PBE0@PBE run on ordered Ge0.5Si0.5O2 in P-421m finished: theoretical lowest direct bandgap = 5.723 eV
GGA-PBE run on Na2MgC2O6 in R-3, at 7.5 GPa finished: cell volume per atom = 9.9 A^3/atom [lab value: Na2MgC2O6 (R-3) at ambient pressure: volume 10.52 Å³/atom (diffraction)]
r²SCAN run on MoWN2 in P4/mmm, on the lattice of ZrWN2 finished: electronic density of states near the Fermi level (within about 0.2 eV) = 0.757 states/eV per atom, average Fermi velocity = 5.042 10⁵ m/s
PET-OMAD-S (machine-learned potential) run on Bi4 Cu3 Mg3 in P-43m finished: lowest optical phonon frequency at Γ (imaginary shown as negative) = -43.27 1/cm